{"compound": "Hf1 Nb1 O8 Zr2", "space_group": "Pmm2", "system": "+1.5% axial strain in the [100] direction", "method": "PET-MAD-S 1.6 (machine-learned potential)", "volume [Å³/atom]": 11.1}
{"compound": "Er2 O7 Si2", "space_group": "C2/m", "method": "GGA-PBEsol", "volume [Å³/atom]": 12.8, "experimental value": "Er2 O7 Si2 (P21/c): volume 12.69 Å³/atom (diffraction)"}
{"compound": "Ga2 Hg1 Te4", "space_group": "I-4", "method": "HSE06@PBE", "calculated smallest direct gap [eV]": 1.270}
{"compound": "Mn2FeCo", "space_group": "Immm", "system": "+2.4% biaxial strain in the (001) plane", "method": "MEAM (force field)", "energy relative to the unstrained cell [meV/atom]": 11.94, "mean in-plane stress, positive in tension [GPa]": 6.413}
{"compound": "chalcopyrite BeSiAs2", "method": "GGA-PBEsol", "hole mass (harmonic mean over directions) [m_e]": 0.218}
{"compound": "ilmenite-type MgGeO3", "space_group": "R-3", "system": "+0.75% uniaxial strain along [11-20]", "method": "rigid-ion Morse (force field)", "volume [Å³/atom]": 10.0, "experimental value": "unstrained MgGeO3 (R-3): volume 9.67 Å³/atom (diffraction)"}
{"compound": "Cr2 P4 Pd1 Ru1", "space_group": "P-3m1", "method": "MACE-MPA-0 (machine-learned potential)", "shear modulus (Hill average) [GPa]": 54.92, "Young's modulus (Hill average) [GPa]": 148.9, "elastic constant C11 [GPa]": 210.3, "elastic constant C12 [GPa]": 151.1, "elastic constant C13 [GPa]": 139.2, "elastic constant C33 [GPa]": 278.6}
{"compound": "antiperovskite Sc3TlC", "method": "GGA-PBEsol", "bulk modulus [GPa]": 106}
{"compound": "N2 Se1 Ti2", "space_group": "Cmc21", "method": "HSE", "calculated smallest direct gap [eV]": 1.714}
{"compound": "NbSiC2", "space_group": "P3m1", "system": "+1.6% biaxial strain in the (0001) plane", "method": "DFT-LDA", "density of states within about 0.4 eV of the Fermi level [states/eV per atom]": 0.359}
{"compound": "Li2SrNb2O7", "space_group": "Cmcm", "system": "-1.5% biaxial strain in the (001) plane", "method": "GGA-PBE", "lattice constant a [Å]": 17.96, "lattice constant b [Å]": 5.549, "lattice constant c [Å]": 5.679, "density [g/cm³]": 4.685, "mean distance to the nearest neighbour [Å]": 2.007, "shortest distance from O to its first shell of neighbours [Å]": 1.865, "experimental value": "Li2SrNb2O7 (Cmcm): a = 18.007, b = 5.598, c = 5.592 Å (diffraction, on the paper's own axes)"}
{"compound": "Ca1 Cu1 P1", "space_group": "P63/mmc", "system": "-3% axial strain in the [0001] direction", "method": "PET-OMAD-S (machine-learned potential)", "volume [Å³/atom]": 17.5}
{"compound": "As1 Ga1", "space_group": "Fm-3m", "system": "keeping the InAs lattice", "method": "PET-MAD-S 1.6 (machine-learned potential)", "longitudinal speed of sound in a polycrystal [km/s]": 3.035, "transverse speed of sound in a polycrystal [km/s]": 1.826, "elastic Debye temperature [K]": 211.4, "experimental value": "unstrained As1 Ga1 (F-43m): longitudinal speed of sound 5.09 km/s (298 K), transverse speed of sound 3.35 km/s (single crystal, 300 K, piezoelectrically active shear mode); unstrained As1 Ga1 (zincblende, F-43m): Debye temperature 344 K (300 K)"}
{"compound": "Cu1 H12 N2 O6 Sn1", "space_group": "P-1", "system": "biaxially strained by +3% in the (100) plane", "method": "rev-vdW-DF2", "remark": "doubtful", "hole mass (harmonic mean over directions) [m_e]": 4.085}
{"compound": "Pt1 Se2", "system": "2D sheet", "method": "PBEsol+SOC", "electron affinity [eV]": 4.34}
{"compound": "D019 Ti3Al", "system": "biaxially strained by -2.25% in the (0001) plane", "method": "EAM (force field)", "remark": "without LO-TO splitting", "highest zone-center phonon frequency [cm-1]": 421}
{"compound": "B1 Cu2 Ga1 S4", "space_group": "I-4", "method": "PET-OMAD-S (machine-learned potential)", "lowest optical phonon at the zone centre (negative if imaginary) [cm⁻¹]": 84.78}
{"compound": "Al1 In1 P2", "space_group": "P3m1", "method": "GGA-PBEsol", "formation energy [eV/atom]": -0.17}
{"compound": "Cd1 Te1", "method": "DFT-LDA", "volume [Å³/atom]": 32.9, "experimental value": "volume 34.01 Å³/atom (diffraction)"}
{"compound": "Mo1 N2 W1", "space_group": "P-6m2", "method": "PET-OMAD-S (machine-learned potential)", "volume [Å³/atom]": 9.9}
{"compound": "HfTa2C3", "space_group": "P-3m1", "method": "LDA (VWN)", "density of states within about 0.2 eV of the Fermi level [states/eV per atom]": 0.284}
{"compound": "Hf1 O4 Zr1", "space_group": "P-4m2", "method": "SevenNet-0 (machine-learned potential)", "volume [Å³/atom]": 11.5}
{"compound": "La2ZnTiO6", "space_group": "P4/mmm", "method": "GGA-PBE", "remark": "doubtful: it includes the strain energy of another functional's geometry", "formation energy [eV/atom]": -2.85}
{"compound": "Ge1 N4 Si2", "space_group": "Pm", "method": "GGA-PBEsol", "remark": "doubtful: it includes the strain energy of another functional's geometry", "formation energy [eV/atom]": -0.81}
{"compound": "Mg2 S1 Te1", "space_group": "P3m1", "method": "SCAN", "formation energy [eV/atom]": -1.26}
{"compound": "C2 Ge1 Si3", "space_group": "C2221", "method": "GGA-PBE", "volume [Å³/atom]": 13.6}
{"compound": "Au1 Cs2 I6 In1", "space_group": "P4/mmm", "method": "SCAN", "remark": "doubtful: it includes the strain energy of another functional's geometry", "formation energy [eV/atom]": -1.08}
{"compound": "Al2 O6 Pb1 Ti1", "space_group": "P-3m1", "method": "GGA-PBEsol", "density of states within about 0.2 eV of the Fermi level [states/eV per atom]": 0.336, "spin polarisation near the Fermi level [%]": 47.13, "largest spin moment on one atom [μB]": 0.199}
{"compound": "O6 Pb1 Sr1 Ti2", "space_group": "Imm2", "system": "-1.5% axial strain in the [001] direction", "method": "MACE-MPA-0 (machine-learned potential)", "highest zone-centre vibration of the computed cell [cm⁻¹]": 796.5, "energy relative to the unstrained cell [meV/atom]": 1.270, "uniaxial stress, positive in tension [GPa]": -2.264}
{"compound": "W2Se3S", "system": "sheet, +1% uniaxial strain along a shortest lattice vector", "method": "HSE06@PBE", "calculated band gap [eV]": 2.03}
{"compound": "InN", "space_group": "F-43m", "method": "PBE0", "calculated smallest direct gap [eV]": 1.037, "experimental value": "band gap 0.61 eV (zincblende, direct)"}
{"compound": "Hf2 N4 Nb1 Ta1", "space_group": "P3m1", "system": "P3m1 ordering, 10% unlike pairs", "method": "PET-MAD-S 1.6 (machine-learned potential)", "formation energy [eV/atom]": -1.61}